## Sb2BrClF4 [Pm]
r²SCAN results
volume: 23.8 Å³/atom

## antimony sulfochloride [P2_1/m]
HSE results
theoretical least direct gap: 2.47 eV

## Na3BN2 [I4/mmm]
HSE results
theoretical band gap: 2.18 eV

## IrCu3Ca4N4 [Cmmm]
r²SCAN results
phonon-limited resistivity at 300 K along the best direction in r2SCAN: 2.55 μΩ cm
ratio of the highest to the lowest resistivity by direction in r2SCAN: 402.16
phonon-limited resistivity at 77 K by Ziman's formula in r2SCAN: 0.59 μΩ cm
rise of the phonon-limited resistivity with temperature at 300 K in r2SCAN: 0.519 % per K
Drude lifetime of the electrons at 300 K in r2SCAN: 68.7 fs
plasma energy in r2SCAN: 3.07 eV

## FePd2H2 [I4/mmm]
r²SCAN results
net moment: 0.00 μB/atom

## OsThPO [P4/nmm]
GGA-PBEsol results
rise of pressure for each kelvin at fixed volume and 300 K by PBEsol: 3.70 MPa/K
absolute value of the mean linear thermal expansion at 300 K by PBEsol: 6.9 10⁻⁶/K

## PdV4Nb3 [Im-3m]
r²SCAN+rVV10, from the optical spectrum results
plasma energy of the free electrons: 4.44 eV

## LiB3 [P6/mmm]
r²SCAN results
volume: 10.4 Å³/atom

## Zn2MnAs2 [P-3m1]
r²SCAN+rVV10 results
volume: 18.3 Å³/atom

## lanthanum ditelluride [P4/nmm]
r²SCAN+rVV10 results
energy of formation: -1.64 eV/atom

## Rh4Ca3K9Si4 [Fmmm]
r²SCAN results
volume: 47.3 Å³/atom

## Rb2IO6N [Pc]
r²SCAN+rVV10 results
net moment: 0.00 μB/atom

## TaSiAs [P4/nmm]
GGA-PBEsol results
phonon-limited resistivity at 300 K: 37.8 μΩ cm
experiment: TaSiAs (P4/nmm): resistivity 154 μΩ cm (nanostructure, 255 nm, 300 K, four-terminal resistance)

## Tl2Se3P2F12 [P1]
r²SCAN+rVV10 results
density: 4.64 g/cm³
energy above competing phases: 31 meV/atom
cohesive energy: 3.88 eV/atom

## SnGeS2 [Pmn2_1]
optB86b-vdW results
volume: 22.5 Å³/atom

## In6MoO12 [R-3]
r²SCAN results
net moment: 0.00 μB/atom